* amorphous In-Ga-Zn oxide (In:Ga:Zn = 5:1:6), In atom (bonded to 5 O; 2.61 Å from the defect) at an O vacancy holding one H (charge -1; as H on metal; the missing O was bonded to 2 In and 2 Zn; nearest metals In at 1.6 Å, In at 1.9 Å, In at 2.5 Å, Zn at 2.5 Å and Zn at 2.8 Å): LAK on r2SCAN geometries (remark: such values missed their lab check, which had only other elements; a learned potential made the glass; it may ionize in a larger cell; metals trap two of the electrons, and in HSE06 such forms are almost never as stable as charge +1; includes a lasting rearrangement of the glass) C_Q (e²qQ/h) of ¹¹⁵In -160 MHz
* Cl/GaAs(110) with 1.5 Cl atoms nm⁻² adsorbed on the originally clean surface, surface unit cell of 1.35 nm²: HSE06//r2SCAN+rVV10 (remark: r2SCAN+rVV10 missed its lab check on level shifts) shift of the vacuum level from the unmodified surface, relative to the potential deep in the slab 0.44 eV
* gaseous FeI2⁺, sextet, cation of: iron diiodide: ωB97X-D3(BJ) (remark: a ground state's spin is unsure) ZPVE 0.042 eV
* the gas-phase dissociative ionization e⁻ + PHCl → PCl⁺ + H + 2 e⁻: B2GP-PLYP-D3(BJ)//ωB97X-D3(BJ) (remark: not checked against measurements) thermodynamic energy threshold E_thr at 0 K 12.11 eV
* the reaction CH* → C* + H* on Al/Ni-terminated NiAl(110): rev-vdW-DF2 (remark: not checked against measurements) ΔE_rxn (species adsorbed separately) 0.27 eV
* amorphous HfO2 with 6.7 OH/nm², reaction O-H* + HfCp2Me2 → O-Hf(C5H5)2Me* + CH4 (HfCp2Me2 = bis(cyclopentadienyl)dimethylhafnium) at a full inhibitor layer of butanethiol (bound by BuSH + OH* → C4H9S* + H2O; 3.3 per nm²), A = 1.19 nm², P = 10 Pa: transition-state theory on HSE06-D3(BJ)//r2SCAN+rVV10 (remark: not checked against measurements; a spectator ligand has slipped on or left its metal; a surface atom is drawn up, over an unknown barrier; an unconfirmed saddle; one patch of a glass that a learned potential made; the separated products may be too high; with estimated vibrations) log10 of the net turnover frequency in s⁻¹ at 150 °C, neglecting competing reactions -22.5, log10 of the net turnover frequency in s⁻¹ at 250 °C, neglecting competing reactions -18.7, log10 of the net turnover frequency in s⁻¹ at 350 °C, neglecting competing reactions -16.1
* OH-terminated α-cristobalite SiO2(101) with 4.9 single Si-OH groups per nm², band of the O-H stretch of weakly hydrogen-bonded OH bonded to Si (2 modes per cell) at the reacting site before the step O-H* + SiMe2(NMe2)2 → O-SiMe(NMe2)2* + CH4, 1.6 nm² supercell: r2SCAN+rVV10 (remark: such values missed their lab check in r2SCAN+rVV10) harmonic vibrational frequency (intensity-weighted average) 3697 1/cm, harmonic frequency with H replaced by D 2693 1/cm
* LaCu2 in P6/mmm, hexagonal: GGA-PBEsol unit-cell parameter a 4.268 Å, c-axis lattice parameter 3.769 Å; vs measured: a = 4.346, c = 3.82 Å (300 K, powder X-ray diffraction)
* CHNH2* dissociation into NH2* and CH* on the Al/Co-terminated CoAl(110) surface: optB88-vdW//rev-vdW-DF2 (remark: not checked against measurements) ΔE_rxn (species adsorbed separately) -0.69 eV
* bare W(110) surface, reaction nPrCOOH → C4H7O2* + H* (by C-H scission; nPrCOOH = butanoic acid), 1.13 nm² surface unit cell: optB88-vdW//r2SCAN+rVV10 (remark: r2SCAN+rVV10 missed its lab check on barriers) TS energy relative to separated reactants -1.24 eV
* polar orthorhombic (Pca21) Hf0.5Zr0.5O2 with Ca on 3.12% of the cation sites and compensating vacancies on 1.56% of the O sites, (001) film at 0% biaxial strain, one quasi-random Zr16Hf15CaO63 cell: DFT-LDA (remark: not checked against measurements) a lattice parameter 5.199 Å, cell parameter b 5.001 Å, c-axis lattice parameter 5.035 Å
* gaseous WO2H2⁻, doublet, anion of: dihydridodioxotungsten: ωB97X-D3(BJ) distance from the tungsten centre to a ligand oxygen atom 1.742 Å, distance from the tungsten centre to a ligand hydrogen atom 1.757 Å, θ(H–W–H) 90 degrees, smallest H–W–O bond angle 110 degrees, ∠(H–W–O)_max 111 degrees, θ(O–W–O) 121 degrees
* CH3N(CH2)CH2CH(CH3)O on Ni-terminated δ-Ni2Si(100), axes b < a < c: r2SCAN+rVV10//rev-vdW-DF2 (remark: the same calculation in rev-vdW-DF2 missed its lab check) formation energy ΔE_f with respect to gaseous CH4, NH3, H2O and H2 3.61 eV
* wurtzite GaN, Fe_Ga-Vac_N complex, charge +2, spin 2, about Cs symmetry, nucleus: Ga with 4 N at 1.94 to 1.96 Å, 3.2 Å from the atom with the most spin, mean of 2 alike: HSE06 hybrid DFT (remark: the isotropic part lacks core polarization) isotropic hf interaction constant a of ⁶⁹Ga 12.6 MHz, dipolar hyperfine coupling T(⁶⁹Ga) (A∥ = A_iso + 2T) 1.31 MHz
* gas-phase reaction MoBr2 → MoBr + Br: PBE0-D3(BJ) bond dissociation enthalpy at 298 K 318.0 kJ/mol, reaction entropy at 298 K and 1 bar 110 J/(mol K)
* rutile TiO2/SiO2 (100) superlattice, 1 and 1 cation planes in turn, stress-free, space group Cmmm, the ideal rutile cell's axes, single domain at 0 K and fixed strain: GGA-PBEsol (remark: the same calculation in r2SCAN+rVV10 missed its lab check; undoped rutile TiO2 comes out much too soft) directionally averaged static relative permittivity ε_r 159, static dielectric constant along the stacking direction 27.3, ε_a(0) 27.4, ε_b(0) 27.4, static relative permittivity along the c axis 422
* aqueous deprotonation step [VF5(OH)]⁻ → [VOF5]²⁻ + H⁺: PBE0-D3(BJ)/SMD//B3LYP-D4 with no outer waters and a literature proton hydration energy (remark: the same calculation in ωB97M-V/SMD missed its lab check; the method's mean absolute error on like measurements is 4.1 log units) pKa (25 °C) -6.3
* layer of atomic O on the Al/Rh-terminated RhAl(110) surface, O at a coverage of 10.6 × 10¹⁸ atoms m⁻²: r2SCAN+rVV10 on rescaled rev-vdW-DF2 geometries (remark: the same calculation in rev-vdW-DF2 missed its lab check on pure metals; the layer reconstructs the surface, and other reconstructions may be lower) mean adsorption energy per O atom (O taken from gaseous H2O minus H2, negative if exothermic) -0.64 eV
* Ir in Fm-3m, free-standing 1.16 nm thick (100) film, 6 atomic layers, with 6.7 F atoms/nm² adsorbed in an ordered layer on the top face, 300 K, current along [001]: RPBE on rescaled r2SCAN geometries (remark: not checked against measurements) G_ball/W (ΔE_F = -0.2 eV) 21.2 G₀/nm, G_ball/W (ΔE_F = -0.1 eV) 20.0 G₀/nm, G_ball/W (ΔE_F = +0.1 eV) 19.1 G₀/nm, G_ball/W (ΔE_F = +0.2 eV) 18.2 G₀/nm
* bare monoclinic HfO2(-111), reaction Hf(CH3COO)3* + CH3COOH(g) → Hf(CH3COO)4* + H* (on O) at a top Hf atom (originally bonded to 6 O), 1.31 nm² cell: r2SCAN+rVV10 (remark: not checked against measurements; a state may be metastable; crowded by its periodic images; the last uptake includes an O atom's return to its site) reaction energy for uptake of the ligand -0.57 eV
* Co substituting for Si at the Σ11 (113)[1-10] symmetric tilt grain boundary in fluorite CoSi2, 2.13 solute atoms per nm²: GGA-PBEsol (remark: the functionals differ on the solute's moment) Co impurity moment 0.00 Bohr magnetons
* gas-phase dissociative ionization e⁻ + ZnMeCl → ZnCl + CH3⁺ + 2 e⁻: CCSD(T)//ωB97X-D3(BJ) (remark: not checked against measurements) thermodynamic energy threshold E_thr at 0 K 13.11 eV
* reaction of adsorbed cyclo[C(CHCH2)CHCHCHCH] with adsorbed O to adsorbed cyclo[C(CHCH)CHCHCHCH] and OH on Rh(111): optB88-vdW//rev-vdW-DF2 (remark: not checked against measurements) ΔE_rxn (species adsorbed separately) 0.36 eV
* CH3C(O)CHCHCHCH on Ru(0001): rev-vdW-DF2 q_Bader(ads) -0.92 e, work function shift on adsorption at 1 adsorbate per 1.02 nm² -0.94 eV, highest harmonic wavenumber of the adsorbate 3055 1/cm